DFT results

crystal	space group	theory	volume [Å³/atom]	experimental value
LaIn$_3$ intermetallic	No. 221	r2SCAN meta-GGA	27.1	-
GaSnO$_3$Cl	No. 148	r2SCAN+rVV10	19.8	-
β-B2O3	Cmc21	r2SCAN meta-GGA	7.5	B2O3 (P3121): volume = 9.05 Å³/atom (diffraction)
strontium aluminum selenide (SrAl$_2$Se$_4$)	No. 66	r2SCAN+rVV10	26.5	-
NaSn$_2$O$_2$F$_5$	No. 12	r2SCAN+rVV10	16.3	-
barium gold silicide (BaAuSi)	No. 198	r2SCAN meta-GGA	26.5	-
SrAl$_6$ intermetallic	No. 136	DFT (PBEsol)	20.0	-
C11b rhenium disilicide	-	DFT (PBE)	13.3	volume = 12.58 Å³/atom (diffraction)
thallium scandium sulfide (TlScS$_2$)	No. 194	r2SCAN+rVV10	22.8	-
Pb3ZnW3O12(OH)2	R-3m	r2SCAN meta-GGA	12.6	-
2H-AgInO2	P63/mmc	r2SCAN+rVV10	14.6	AgInO2 (R-3m): volume = 14.63 Å³/atom (diffraction)
Na4PbO4	P-1	r2SCAN meta-GGA	15.4	-
beta-molybdenum monoboride	No. 63	r2SCAN+rVV10	10.2	MoB (I41/amd): volume = 10.23 Å³/atom (diffraction)
Be₇₁Ag	No. 189	r2SCAN meta-GGA	8.1	-
CsPa3As4	R-3m	DFT (PBE)	28.5	-
gadolinium oxybromide (GdOBr)	No. 166	r2SCAN+rVV10	21.4	-
thallium cadmium chloride (Tl$_2$CdCl$_4$)	No. 15	r2SCAN+rVV10	27.9	-
Er2MgNi2	Cmmm	DFT (PBEsol)	19.6	-
Sc$_2$Ni$_3$ intermetallic	No. 71	r2SCAN meta-GGA	14.9	-
actinium rhodium gallium germanide (AcRh$_6$GaGe$_3$)	No. 187	r2SCAN meta-GGA	16.1	-
NiGe2	Cmce	DFT (PBEsol)	14.7	-
ZnTaF7	Imma	r2SCAN meta-GGA	16.4	-
TbNi2As2	Pnma	r2SCAN meta-GGA	16.8	-
strontium tin sulfide (Sr$_3$Sn$_4$S$_7$)	No. 8	r2SCAN+rVV10	26.2	-
cesium hexabromoselenate (Cs$_2$SeBr$_6$)	No. 225	r2SCAN+rVV10	33.8	-
BiCl3	P-3	HSE06+D3	26.2	BiCl3 (Pna21): volume = 27.58 Å³/atom (diffraction)
ScGeO$_2$N	No. 12	HSE06 hybrid DFT	11.9	-
LaIr$_2$Al$_2$ intermetallic	No. 129	DFT (PBE)	19.1	-
CsNbO3	R-3	r2SCAN+rVV10	17.4	CsNbO3 (P21/c): volume = 18.67 Å³/atom (diffraction)
BaPTe$_3$	No. 14	r2SCAN+rVV10	35.0	-
LiGaSi$_2$N$_4$	No. 121	r2SCAN meta-GGA	9.8	-
thorium tin fluoride (ThSnF$_8$)	No. 25	r2SCAN+rVV10	15.1	-